| Formula | Symmetry | System | Method | Remark | Result | experiment |
|---|---|---|---|---|---|---|
| In2AlP3 | I-4m2 | - | PBEsol | - | bulk modulus 72 GPa | - |
| SnGe4SSe4 | C2/m | - | PBEsol | - | lattice constant a 13.11 Å; lattice constant b 3.952 Å; lattice constant c 9.710 Å; density 5.742 g/cm³; mean distance to the nearest neighbour 2.733 Å; β of the conventional cell 119.5 ° | - |
| GeBiSbS4 | - | two-dimensional structure | HSE06@PBE | - | ionization potential 6.26 eV | - |
| MnCuTe2 | P-3m1 | - | LDA | - | calculated band gap 0.00 eV | - |
| HfSi5C4Ge2 | Pmm2 | - | PBE | - | density 4.868 g/cm³; mean distance to the nearest neighbour 2.060 Å; lattice constant a 3.389 Å; lattice constant b 3.401 Å; lattice constant c 15.16 Å; mean distance from the Hf site to its 4 nearest neighbours 2.172 Å | - |
| ordered Sn0.5Ge0.5O | Cm | - | rev-vdW-DF2 | - | calculated band gap 1.59 eV | - |
| In2PN | P3m1 | at 3 GPa | r2SCAN | - | calculated band gap 0.00 eV | - |
| chalcopyrite AISe | - | - | r2SCAN | - | volume 28.1 Å³/atom | volume = 27.00 Å³/atom (diffraction) |
| ScInO3 | R3c | - | SevenNet-l3i5 (machine-learned potential) | - | bulk modulus 160 GPa | - |
| ScYAlN3 | P3m1 | - | PBEsol | doubtful: the gap is so narrow that the bands may be inverted | electron effective mass 0.27 m_e | - |
| Hf3SiO8 | C2/m | +1% biaxial strain in the (010) plane | PBE | - | lattice constant a 9.378 Å; lattice constant b 6.192 Å; lattice constant c 4.792 Å; density 8.253 g/cm³; mean distance to the nearest neighbour 1.934 Å; shortest distance from O to its first shell of neighbours 1.829 Å | - |
| hafnium(IV) oxide | P42/nmc | - | r2SCAN | - | density 10.50 g/cm³; lattice constant a 3.577 Å; lattice constant c 5.203 Å; mean distance from the Hf site to its 4 nearest neighbours 2.059 Å | HfO2 (tetragonal, P42/nmc): density = 10010 kg/m³ |
| ordered In0.5Ga0.5Se | P-6m2 | - | PBE+D3(BJ) | - | calculated band gap 0.40 eV | - |
| TiGeC2 | P63mc | -0.8% biaxial strain in the (0001) plane | TASK | - | calculated band gap 1.71 eV | - |
| NbVN2 | Pmm2 | -1.5% uniaxial strain along [100] | PBEsol | - | volume 9.5 Å³/atom | - |
| TaMoSeTe3 | - | sheet | rev-vdW-DF2 | doubtful | work function 4.96 eV | - |
| B2 W0.5Mo0.5 | Pm-3m | - | EAM (force field) | - | volume 15.9 Å³/atom | - |
| Li8O3S | P-42m | - | PBEsol | without LO-TO splitting | highest zone-center phonon 769 cm-1 | - |
| PbMg2I6 | R3m | - | PBE+D3(BJ) | - | lattice constant a 4.228 Å; lattice constant c 62.79 Å; density 5.212 g/cm³; mean distance to the nearest neighbour 3.027 Å; shortest distance from I to its first shell of neighbours 2.940 Å; longest distance from I to its first shell of neighbours 3.200 Å | - |
| Pd6GeSi2 | P-6 | +1% uniaxial strain along [0001] | SCAN | doubtful: the k-mesh, or the interpolation on it, may be too coarse | density of states within about 0.2 eV of the Fermi level 0.198 states/eV per atom | - |
| CoZnOS | P3m1 | +2.4% biaxial strain in the (0001) plane | MACE-MPA-0 (machine-learned potential) | - | volume 16.0 Å³/atom | - |
| nickel disilicide | Fm-3m | +2% biaxial strain in the (001) plane | PET-MAD-S 1.6 (machine-learned potential) | - | energy relative to the unstrained cell 8.179 meV/atom; mean in-plane stress, positive in tension 4.832 GPa | - |
| ordered Hf0.5Ti0.5O2 | P-421m | - | r2SCANh | - | calculated band gap 3.64 eV | Hf0.5Ti0.5O2 (orthorhombic, Pbcn): optical gap = 3.42 eV (nanostructure, nanocrystalline sputtered film, allowed indirect transition, optical transmission) |
| CdSnO2 | P4mm | - | RPBE | - | calculated smallest direct gap 1.048 eV | - |
| Mn2PtPd | Pmmm | - | PBEsol | not the ground state | density 11.78 g/cm³; mean distance to the nearest neighbour 2.677 Å; lattice constant a 2.906 Å; lattice constant b 3.436 Å; lattice constant c 5.809 Å; mean distance from the Mn site to its 12 nearest neighbours 2.754 Å | - |
| Ga2SbAsSe3Te3 | - | two-dimensional structure | PBEsol | doubtful | ionization potential 5.32 eV | - |
| TaCoNi8Al2 | P4/mmm | - | PBE | - | calculated gap between filled and empty bands at the mesh's k-points, which can be wider than the band gap (0 if under 0.1 eV) 0.00 eV | - |
| Mg3Al | Pm-3m | - | PBEsol | - | bulk modulus 46 GPa | - |
| NbSnS4 | P-6m2 | - | rev-vdW-DF2 | - | volume 20.6 Å³/atom | - |
| ScAlN2 | R-3m | +1% uniaxial strain along [11-20] | PBEsol | - | lowest optical phonon at the zone centre (negative if imaginary) 211.5 cm⁻¹ | - |
| Fe6PtNi | P4/mmm | +0.75% uniaxial strain along [110] | PET-OMat-S (machine-learned potential) | doubtful: it relaxed to a cell whose proportions differ from the given one's by over 8% | volume 12.3 Å³/atom | - |
| Na2LiCrF6 | Fm-3m | - | PBE+U | - | magnetic moment 0.30 μB/atom | - |